Ni2P2O6·10H2O (No. 8) by r²SCAN+rVV10 => E_f -1.2 eV/atom
Cu2MoO3 (No. 11) by r2SCAN => E_f -1.3 eV/atom
Zr4PtSi4 (No. 12) by the RPA on formation and cohesion (on r²SCAN's orbitals) => E_coh (RPA) 6.24 eV/atom
antiperovskite Mn3RhN (No. 221) by r2SCAN => cell volume per atom 12 Å³ per atom [experiment: volume = 12.21 Å³/atom (diffraction)]